## fluorite TiO2 (space group Fm-3m)
HSE06 results
computed smallest direct gap: 3.247 eV
measured: TiO2 (anatase, I41/amd): smallest direct gap = 3.5 eV

## rock-salt InN (space group Fm-3m)
r2SCAN results
computed smallest direct gap: 1.397 eV
measured: InN (P63mc): band gap = 0.7 eV (photoluminescence)